First-principles data

compound & space group & case & theory & remark & calculated energy band gap [eV] & lab value \\
\hline
CaY$_2$CF$_4$ & R$\bar{3}$m & - & r²SCAN & - & 1.6 & - \\
CsNi$_2$S$_4$ & R$\bar{3}$m & - & PBE & - & 0.0 & - \\
thallium hexafluoroaluminate & C2/m & - & HSE06 & - & 4.6 & - \\
Sc$_2$CBr$_2$ & R$\bar{3}$m & - & optB86b-vdW & - & 0.6 & - \\
Li$_2$SrO$_2$ & Pnma & - & HSE06 & - & 5.8 & - \\
beta-hafnium nitride bromide & - & - & DD-r2SCANH with spin-orbit coupling & - & 3.3 & - \\
IrPTe & Pca21 & - & HSE06+D3 & - & 1.3 & - \\
Hf$_2$Tl$_2$S & P$\bar{3}$m1 & - & r²SCAN & - & 0.0 & - \\
covellite CuS & P63/mmc & - & r²SCAN & - & 0.0 & - \\
rock-salt LaSb & Fm-3m & - & r²SCAN & - & 0.0 & band gap = 0 eV (NaCl type, a metal, no gap) \\
Li2TiMoO6 & R3 & - & r2SCAN+rVV10 & - & 3.0 & - \\
KSbO3 & R-3 & - & HSE06 & - & 4.6 & - \\
rubidium cadmium tribromide & Pnma & - & HSE06 & - & 4.1 & - \\
K$_3$ScBr$_6$ & C2 & - & HSE06 & - & 4.9 & - \\
Mg$_3$MoO$_6$ & R3 & - & HSE06 & - & 3.9 & - \\
dipotassium hexafluoronickelate & Fm$\bar{3}$m & start: r²SCAN & GW (G₀W₀@r2SCAN) & - & 5.8 & - \\
LaBiO$_2$Te & I4mm & - & HSE06 & - & 1.4 & - \\
BiICl2 & C2/m & - & optB86b-vdW & - & 2.5 & - \\
ErNiIn$_2$ & Cmcm & - & r²SCAN & 4f levels left out & 0.0 & - \\
defect chalcopyrite mercury indium selenide & - & - & r²SCAN & - & 1.1 & band gap = 1.45 eV \\
BaCa(CO3)2 & P21/m & - & r²SCAN & - & 5.4 & - \\
CsLaBe$_4$N$_4$ & P4/mcc & - & HSE06 & - & 2.2 & - \\
BaCu$_2$O$_2$ & I4$_1$/amd & - & HSE06 & - & 2.6 & - \\
Rb$_2$NaNO$_4$ & P2$_1$/m & - & HSE06 & - & 5.8 & - \\